- LaPd2Ge2 [I4/mmm], on the lattice of CaPd2Ge2: DFT-PBEsol mean distance to the nearest neighbour 2.636 Å, mean distance from the La site to its 16 nearest neighbours 3.284 Å
- In2AuSb3 [P-3m1]: MACE-MPA-0 (machine-learned potential) (remark: without LO-TO splitting) highest zone-center phonon 119 cm⁻¹
- AlSb, +1% equibiaxial strain in (111): DFT-PBE volume 31 Å³ per atom; vs expt.: unstrained AlSb (F-43m): volume 28.86 Å³/atom (diffraction)
- Heusler Co₂MnSi: DFT-PBE magnetic moment 1.2 μB per atom; vs expt.: saturation moment per atom 1.225 μB
- Ir4GeSi [R-3m]: PET-OMat-S (machine-learned potential) volume 16 Å³ per atom
- orthorhombic AgCuS [Cmcm], -3.6% equibiaxial strain in (010): DFT-PBE lattice constant a 3.831 Å, lattice constant b 7.049 Å, lattice constant c 8.164 Å, density 6.131 g/cm³, mean distance to the nearest neighbour 2.336 Å, shortest distance from Ag to its first shell of neighbours 2.443 Å; vs expt.: AgCuS (Cmcm): a = 4.06, b = 6.66, c = 7.99 Å (diffraction, on the paper's own axes); unstrained AgCuS (stromeyerite, Cmcm): density 6.26 g/cm³
- In2Ga2P3As [Cm], on the lattice of In2Ga2P3Sb: DFT (r2SCAN) calculated smallest direct gap 0.734 eV
- Li2Mg4PtNi [R-3m]: PET-OMat-S (machine-learned potential) bulk modulus 62 GPa
- rhombohedral AgCrSeTe [R3m], -1.5% equibiaxial strain in (0001): DFT (r2SCAN) density of states within about 0.2 eV of the Fermi level 0.430 states/eV per atom, mean Fermi velocity 4.141 10⁵ m/s, spin polarisation near the Fermi level 87.92 %, largest spin moment on one atom 3.429 μB
- BaSi2 [P6/mmm]: DFT (r2SCAN) formation energy -0.4 eV per atom; vs expt.: BaSi2 (Pnma): formation enthalpy -36.6 kcal/mol, or -0.529 eV/atom (298 K)
- NaTlSb2Se4 [C2/m], +2% uniaxial strain along [001]: SevenNet-0 (machine-learned potential) (remark: without LO-TO splitting) highest zone-center phonon 166 cm⁻¹
- Na3Eu3GaAs4 [P63mc]: PBE+U volume 28 Å³ per atom
- trigonal W₂Nb₂SSe₇ [P3m1]: PBE+D3(BJ) volume 20 Å³ per atom
- tetragonal MgFe₃Se₄ [P-4m2], spin-paired calculation: rev-vdW-DF2 volume 19 Å³ per atom
- tetragonal WMoO₆ [P4mm]: DFT (r2SCAN) formation energy -2.2 eV per atom
- tetragonal LuTlTe₂ [I4/mcm]: SevenNet-0 (machine-learned potential) volume 36 Å³ per atom
- monoclinic Cr₃SnO₈ [C2/m], +2.25% equibiaxial strain in (001): DFT (LDA) lattice constant a 9.010 Å, lattice constant b 6.056 Å, lattice constant c 4.353 Å, density 5.630 g/cm³, mean distance to the nearest neighbour 1.889 Å, shortest distance from Cr to its first shell of neighbours 1.861 Å
- CoNi7Si4 [P-3m1], at 20 GPa: r²SCAN+rVV10 density of states within about 0.4 eV of the Fermi level 0.488 states/eV per atom
- hexagonal Nb₄C₃Hf [P6₃/mmc]: DFT-PBE calculated band gap 0.0 eV
- monoclinic CdZnSe₂ [Cm]: revTPSS hole mass (harmonic mean over directions) 0.260 m_e
- hexagonal BN [P-6m2]: DFT (LDA) density of states within about 0.2 eV of the Fermi level 0.209 states/eV per atom, mean Fermi velocity 8.773 10⁵ m/s, energy relative to the P63/mmc structure 2484 meV/atom
- hexagonal PdCo₅ [P-6m2]: SevenNet-l3i5 (machine-learned potential) lowest optical phonon at the zone centre (negative if imaginary) 56.83 cm⁻¹
- cubic TaMnNiAl [F-43m]: DFT-PBEsol volume 13 Å³ per atom
- GeCrTe₃, two-dimensional (2D) nanosheet, biaxially strained in plane by +3.2%: MACE-MPA-0+D3(BJ) (machine-learned potential) energy relative to the unstrained cell 17.39 meV/atom, mean in-plane stress, positive in tension 2.000 N/m